Simulation summary

1. TiAg2Al9 (P4/mmm): r2SCAN+D3(BJ) density of states within about 0.4 eV of the Fermi energy 0.393 states/eV per atom
2. MgCo4Sn6 (I-42m), (001) surface, 4.7 Å film: SevenNet-l3i5 (machine-learned potential) E_surf 0.71 J m-2
3. CrIr2Rh (I4/mmm): r2SCAN meta-GGA lattice parameter a 3.799 Å, length of lattice vector c 7.572 Å
4. Sc5InN6 (P2/m), Sn_Sc center (site 3 of 3), substitution level 1/10: r2SCAN meta-GGA ΔE_sub 5.59 eV
5. MgTaVO6 (Cm): GGA-PBEsol maximum phonon frequency at Γ (simulation cell) 909.3 1/cm, isotropic shear modulus μ (Hill approximation) 30.94 GPa, Hill Young's modulus E_H 85.03 GPa, Poisson's ratio (Hill) 0.374, longitudinal wave velocity of the polycrystalline aggregate 5.246 km/s, transverse acoustic velocity v_T in polycrystalline form 2.352 km/s
6. MgAu6Ge (P4/mmm): GGA-PBEsol density of states within about 0.4 eV of the Fermi energy 0.360 states/eV per atom
7. NaO (C2/m): GGA-PBEsol atomic volume 13.7 Å³ per atom; vs observed: NaO (P-62m): volume = 12.40 Å³/atom (diffraction)
8. Zr3RuFe2 (P4/mmm), (101) surface, 9.0 Å film: HISS density of states within about 0.2 eV of the Fermi energy 0.392 states/eV per atom, spin polarization near the Fermi level 32.47 %, maximum local spin moment 2.650 Bohr magnetons
9. Li3LaAt6 (C2), Vac_Li^{×} center (site 1 of 3), supercell size: 30 atoms, reference: pure elements: PET-MAD-S 1.6 (machine-learned potential) formation energy E_f 2.79 eV
10. Zr4TaC4 (I4/m): SevenNet-0 (machine-learned potential) E_form -0.76 eV atom⁻¹
11. Ta4Pt (I4/m): r2SCAN meta-GGA lattice parameter a 7.135 Å, length of lattice vector c 3.412 Å, ρ 17.57 g cm⁻³, average nearest-neighbor distance 2.824 Å, closest atom–atom distance 2.818 Å
12. HfSn2S3Se3 (R3), sheet, 1 layer: HSE06+D3 cleaving energy 0.21 J m-2
13. SiS2 (Pna21): r2SCAN meta-GGA E_form -0.74 eV atom⁻¹; vs observed: SiS2 (Ibam): formation enthalpy = -0.8658 eV/atom (298 K)
14. Ca6NiSb2 (P-62m), (10-10) facet, 7.1 Å thick film: GGA-PBEsol work function Φ 2.88 eV
15. Sr2Au3AgAl4 (C222), Cd_Al center (site 3 of 3), substitution level 1/12: GGA-PBEsol density of states within about 0.4 eV of the Fermi energy 0.474 states/eV per atom
16. Cd3S2Te (P63mc), (10-10) surface, 3.7 Å film: HISS calculated energy band gap 2.54 eV
17. BeHg5Te6 (Cm), Ga_Hg center (site 1 of 3), substitution level 1/15: PET-OMat-S+D3(BJ) (machine-learned potential) ΔE_sub -0.31 eV
18. MgCd5SeTe5 (Pm), P_Se center, substitution level 1/4: r2SCAN meta-GGA ΔE_sub 2.24 eV
19. TiNbMoGa (P4mm), Nb_Ti^{×} center, supercell size: 32 atoms, reference: pure elements: PET-OMAD-S (machine-learned potential) formation energy E_f 0.47 eV
20. Eu2H3Br (P-3m1): HSEsol net magnetic moment μ 2.33 μ_B/atom
21. RhPt2Bi4 (C2/m), (001) facet, 18.2 Å thick film: MS1 density of states within about 0.2 eV of the Fermi energy 0.517 states/eV per atom
22. SrFeRhAs2 (I-4m2): HSE06 hybrid DFT density of states within about 0.4 eV of the Fermi energy 0.304 states/eV per atom
23. Zr2Pt3S5Se5 (P3m1): r2SCAN+D3(BJ) lattice parameter a 3.668 Å, length of lattice vector c 27.92 Å
24. LaY2Ga6 (R-3m): GGA-PBEsol compression modulus 79 GPa
25. HgSnS (P3m1), (11-20) facet, 5.9 Å thick film: HSE12 calculated minimum vertical band gap 1.928 eV
26. Nb6AlSi2C3 (Cmcm): GGA-PBEsol atomic volume 13.8 Å³ per atom
27. Ta2VO6 (P42/mnm), Ga substituting for V, 1 in 4: r2SCAN meta-GGA (remark: not the ground state) lattice parameter a 4.747 Å, length of lattice vector c 9.131 Å, ⟨d⟩ from the doped site to its 6 NNs 2.027 Å, relative change in mean atomic volume -0.833 %
28. ordered WSe0.5Te1.5 (P-3m1), Te_i^{×} center, cell size N_atoms = 48: rVV10 (remark: doubtful: the cells may differ in a second way, such as a distortion that only some of them made, so their differences needn't come from the stated change) calculated energy of the lowest unoccupied state relative to the highest occupied state 0.000 eV
29. Ni4Zn (I4/m), (110) facet, 7.8 Å thick film: HSE06 hybrid DFT (remark: doubtful: the cells may be in different spin or electronic states, so their differences needn't come from the stated change) net magnetic moment μ 0.57 μ_B/atom
30. V2SiO5 (I4_1/amd), Zr_V center, substitution level 1/8: r2SCAN+D3(BJ)-ATM ΔE_sub -2.29 eV
31. PtIn5 (I4/mcm), (100) facet, 7.0 Å thick film: HSE06 hybrid DFT (remark: doubtful: it includes the strain energy of another functional's geometry) E_surf 0.56 J m-2
32. Cs2CuAuBr6 (I4/mmm): GGA-PBEsol minimum optical phonon frequency ω_min at the Γ point (imaginary modes negative) 35.31 1/cm